DFT results

According to DFT-r2SCAN, WReO6 (P4/mmm, tetragonal) (-3.6% biaxial strain in the (001) plane) has a density of electronic states g(E) within roughly 0.2 eV on either side of the Fermi level of 0.160 states/eV per atom.
At the DFT-PBE level, Mg2Cd2P2BrCl (C2, monoclinic) (+1.5% uniaxial strain along [010], other dimensions held) shows a calculated lowest direct band-gap energy E_dir of 1.978 eV.
At the DFT-PBE level, BaSrRu2O6 (Pmma, orthorhombic) (Pmma order with 67% unlike pairs) (remark: doubtful: it includes the strain energy of another functional's geometry) shows a formation enthalpy of -1.72 eV per atom.
At the r²SCAN0 level, orthorhombic InS shows a calculated band gap of 2.50 eV. Measurements on it find a band gap of 2.07 eV (orthorhombic, 4.2 K).
According to DFT-PBE, GaBNP (P3m1, trigonal) (at 10 GPa) has a calculated band gap of 0.64 eV.
At the DFT-r2SCAN level, cubic LuH2 (-0.5% biaxial strain in the (111) plane) shows an average volume per atom of 10.4 Å³/atom. When unstrained LuH2 (Fm-3m) is measured, the volume is 10.62 Å³/atom (diffraction).
According to PBE+D4, chalcopyrite AgInSe2 (at 3 GPa) has an average volume per atom of 26.6 Å³/atom. When AgInSe2 (I-42d) at ambient pressure is measured, the volume is 27.00 Å³/atom (diffraction).
At the DFT-PBEsol level, ordered InP0.25As0.75 (I-42m, tetragonal) shows an E − E(P-4m2 ordering) of -0.811 meV per atom.